Q: What does MACE-MPA-0 (machine-learned potential) give for ScHf2Ru9 (R-3m)?
A: The volume is 16 Å³/atom.

Task: estimate the r²SCAN result for MgHg4S5 (P3m1) (-1% uniaxial strain parallel to [1-100]).
Answer: volume 25 Å³/atom

Task: estimate the WC result for rock salt ScSe (Fm-3m) (-1.5% biaxial strain parallel to (111)).
Answer: volume 19 Å³/atom
When unstrained ScSe (Fm-3m) is measured, the volume is 20.09 Å³/atom (diffraction).

Task: estimate the r2SCAN+D3(BJ) result for In5Ga3Se8 (P3m1) (+2% uniaxial strain parallel to [11-20]).
Answer: volume 28 Å³/atom

Task: estimate the r²SCAN result for Ba2SrAl2SnO9 (P-3m1).
Answer: volume 12 Å³/atom

Task: estimate the GGA-PBEsol result for Hg5SSeTe3 (R3m) (+0.8% biaxial strain parallel to (0001)).
Answer: volume 32 Å³/atom

Task: estimate the GGA-PBEsol result for delafossite CuInO2 (R-3m) (-1% uniaxial strain along [1-100]).
Answer: volume 14 Å³/atom
In the lab, unstrained CuInO2 (R-3m) shows a volume of 13.60 Å³/atom (diffraction).

Task: estimate the GGA-PBEsol result for V6AlGa (P-4m2) (-0.5% biaxial strain parallel to (001)).
Answer: volume 13 Å³/atom